Calculated properties

Q: What does r²SCAN+rVV10 give for Ga₂CaI₆ (R-3, no. 148)?
A: The bulk modulus B0 is 16 GPa.

Q: What does r2SCAN give for Sc30Ti6N36H (P1) (no spin)?
A: The formation energy from the elements is -2.09 eV per atom.

Q: What does r²SCANh give for Ti₈Ca₈Te₇SO₄₈ (P312, no. 149)?
A: The bandgap calculated with spin–orbit coupling (SOC) is 3.80 eV, the ρ_calc is 4.41 g cm⁻³ and the formation energy with respect to competing phases is 56 meV/atom.

Q: What does r2SCAN give for the (201) surface of BaAu2In2 (Pnma)?
A: The γ_surf is 0.71 J/m².

Task: estimate the HSE06 result for Th₃CeO₈ (R-3m, no. 166).
Answer: formation energy from the elements -3.88 eV per atom

Q: What does r²SCAN+rVV10 give for Ag₄BaTe₃ (P4/mmm, no. 123)?
A: The net magnetization is 0.00 μB/atom.

Task: estimate the HSE06 result for chalcopyrite CdGeAs₂.
Answer: calculated band gap Eg 0.52 eV
Measurements on it find a band gap of 0.53 eV.

Task: estimate the HSE06 result for ordered In₀.₅Ga₀.₅As₀.₅P₀.₅ (R3m, no. 160).
Answer: calculated smallest direct band-gap energy Eg,dir 1.12 eV and bandgap calculated with spin–orbit coupling (SOC) 1.04 eV

Task: estimate the r²SCANh result for v_O⁰ in NbO₅As (P4/n, no. 85).
Answer: vacancy-induced Δμ_tot 0.00 μ_B

Q: What does r2SCAN give for ZrAgRbS₃ (Cmcm, no. 63)?
A: The V/N is 24.2 Å^3/atom.

Task: estimate the HSE06 result for VRu₃Ba₁₂O₂₈ (P1, no. 1).
Answer: calculated band gap Eg 0.49 eV

Task: estimate the HSE06 result for In₂Zn₃Se₆ (R3, no. 146).
Answer: net magnetization 0.00 μB/atom

Task: estimate the r2SCAN result for the (023) surface of Ti3O5 (Cmcm).
Answer: adsorption energy E_ads of F at the r2SCAN level -1.748 eV

Task: estimate the r2SCAN result for a (101)-oriented surface of alpha-MoSi₂ (slab: large).
Answer: ΔE_ads(H₂O) at the r²SCAN level -0.29 eV

Q: What does r²SCAN+U give for Cr₇AlNd₈O₂₄ (P-1, no. 2)?
A: The V/N is 11.4 Å^3/atom.

Q: What does r²SCAN+rVV10 give for a (201)-oriented surface of UB₄ (P4/mbm, no. 127)?
A: The γ_surf is 2.51 J/m².

Task: estimate the r2SCAN result for a neutral N vacancy in BaBe2N2 (I4/mcm).
Answer: vacancy-induced Δμ_tot 0.00 μ_B

Q: What does r²SCAN+U give for MoO₅P (Cc, no. 9)?
A: The ρ_calc is 3.96 g cm⁻³ and the formation energy with respect to competing phases is 6 meV/atom.
Experimentally, MoO5P (P4/n) has a density of 4.06 g/cm³ (single crystal, directly measured density).

Task: estimate the r²SCAN0 result for MnSr₂₆O₂₇ (Fm-3m, no. 225).
Answer: ρ_calc 5.09 g cm⁻³ and formation energy with respect to competing phases 18 meV/atom

Q: What does r2SCAN give for ZnSr₄Si₃ (Amm2, no. 38)?
A: The average vacancy-set energy is 1.47 eV.

Task: estimate the r2SCAN result for Nb₃InO₉ (C2/c, no. 15).
Answer: net magnetization 0.00 μB/atom

Task: estimate the r²SCAN+rVV10 result for Nb₂SeF₁₄ (P2₁/c, no. 14).
Answer: calculated band gap Eg 5.70 eV

Task: estimate the r²SCAN+U, at the ground state's structure result for BaCdCl4 (P4/nbm).
Answer: estimated depth of the Ce³⁺ 5d level below the conduction band edge 0.90 eV

Q: What does r²SCAN+U, with Pm³⁺ and U = 5 eV give for Pm₂SeO₆ (P2₁/c, no. 14) (U: 5, valence: 3)?
A: The position of the highest occupied 4f level (r2SCAN+U) is -3.4 eV and the position of the lowest unoccupied 4f level (r2SCAN+U) is 4.4 eV.